Simulation summary

crystal	symmetry	system	method	remark	result	experiment
Ti3C2Si	P63/mmc	at 3 GPa	hybrid DFT (HSE06)	-	density of electronic states g(E) within roughly 0.4 eV on either side of the Fermi level 0.248 states/eV per atom	-
Sn4GeTe5	I4, tetragonal	-	PET-OMAD-S (machine-learned potential)	-	min. optical phonon freq. at Γ (imag. as negative) 28.30 1/cm	-
NaCd2InSe4	I-42m	-	hybrid DFT (HSE06)	-	calculated smallest direct gap 1.886 eV	-
K3Ag3As2	R-3m, rhombohedral	-	PET-OMat-S (machine-learned potential)	-	formation energy from the elements -0.36 eV/atom	-
Hf5Ga3	P63/mcm, hexagonal	-	optB88-vdW	-	calculated bandgap 0.00 eV	-
BaBe2ZnB2O6F2	P-3, trigonal	-	DFT (r2SCAN)	-	formation energy from the elements -2.98 eV/atom	-
B20 PtAl	-	-	DFT (r2SCAN)	-	density of electronic states g(E) within roughly 0.2 eV on either side of the Fermi level 0.199 states/eV per atom; G_VRH 83.35 GPa; aggregate Young's modulus Y (VRH) 220.1 GPa; c11 321.5 GPa; c12 145.2 GPa; c44 80.27 GPa	-
Sn2ZnCdTe4	P3m1, trigonal	-	r2SCAN+rVV10	-	calculated bandgap 0.20 eV	-
AgSn2Sb	R-3m, rhombohedral	-1.5% biaxial strain in the (0001) plane, other dimensions held	vdW-DF3-opt2	-	density of electronic states g(E) within roughly 0.2 eV on either side of the Fermi level 0.417 states/eV per atom; average Fermi velocity 9.646 10⁵ m/s	-
Hf4SiC5	R3m, rhombohedral	-	hybrid DFT (HSE06)	doubtful: it includes the strain energy of another functional's geometry	formation energy from the elements 0.28 eV/atom	-
Na4SrTe2F2	P4/mmm, tetragonal	at 2 GPa	r2SCAN+D3(BJ)	-	average volume per atom 25.6 Å³/atom	-
MgSrCaFeO6	F-43m, cubic	-	PET-OMat-S (machine-learned potential)	-	average volume per atom 13.0 Å³/atom	-
Fe3Co4Pd3	P3m1, trigonal	-	MACE-MPA-0 (machine-learned potential)	-	G_VRH 36.20 GPa; aggregate Young's modulus Y (VRH) 101.0 GPa; c11 219.2 GPa; c12 178.3 GPa; c13 93.03 GPa; c33 288.9 GPa	-
beta-WB	Cmcm, orthorhombic	-0.8% uniaxial strain along [010]	AM05	-	calculated bandgap 0.00 eV	unstrained WB (Cmcm): band gap 0 eV (a metal, no gap)
NiTi	P-3, trigonal	-0.5% uniaxial strain along [0001]	DFT (r2SCAN)	-	a-axis length 7.227 Å; unit-cell parameter c 5.301 Å; ρ_calc 6.642 g cm⁻³; mean NN distance 2.465 Å; d_min(Ti–first shell) 2.388 Å; largest Ti–ligand distance in the first coordination shell 3.208 Å	unstrained NiTi (austenite, Pm-3m): density 6.45 g/cm³ (typical value for wire); unstrained NiTi (P-3): a = 7.341, c = 5.27 Å (diffraction)
LaFCl2	R3m	-	rev-vdW-DF2	-	formation energy from the elements -3.17 eV/atom	-
CdHgSeTe	Pmm2	-	PET-OMat-S (machine-learned potential)	-	formation energy from the elements -0.35 eV/atom	-
CrPt2In	P4/mmm	+2.4% biaxial strain in the (001) plane, other dimensions held	DFT (LDA)	-	magnetic moment 0.00 μB/atom	-
Mg2ZnS2Te	Cmc21	-	HLE17	-	calculated bandgap 3.35 eV	-
IrCu11	P-62m	-1.5% biaxial strain in the (11-20) plane	DFT (r2SCAN)	-	density of electronic states g(E) within roughly 0.4 eV on either side of the Fermi level 0.398 states/eV per atom; E_strain 4.206 meV per atom; ⟨σ_∥⟩ (tension positive) -3.807 GPa	-
CaIn2Sb	P4/mmm	-	DFT-PBEsol	-	average volume per atom 25.9 Å³/atom	-
TeAs2	P-3m1, trigonal	-	r2SCAN+D3(BJ)	-	average volume per atom 24.7 Å³/atom	-
Co6Mg3Al2Si	Immm, orthorhombic	at 4.5 GPa	hybrid DFT (HSE06)	-	average volume per atom 11.3 Å³/atom	-
KLaTi2O6	Amm2, orthorhombic	started as Amm2	DFT-PBEsol	-	min. optical phonon freq. at Γ (imag. as negative) 32.07 1/cm; average electronic part of the relative permittivity 6.463; n_∞ (orientational average) 2.542	-